Simulation summary

Formula & Space group & Theory & Result & observed \\
\hline
diuranium pentoxide & Pbam, orthorhombic & r2SCAN & mean atomic volume 15.9 Å3/atom & U2O5 (Pnma): volume 16.04 Å³/atom (diffraction) \\
khibinskite (K2ZrSi2O7) & - & HSE06 & calculated E_gap 6.46 eV & - \\
Ti8O13 & R-3 & r2SCANh & mean atomic volume 11.4 Å3/atom & - \\
rock salt yttrium arsenide & - & r2SCAN+rVV10 & ρ_calc 5.56 g cm⁻³; cohesive energy of the solid 5.53 eV/atom; DOS(E_F) 0.08 per eV per atom & density 5.59 g/cm³ (cubic), cohesive energy 1043 kJ/mol, or 5.405 eV per atom (heats of formation) \\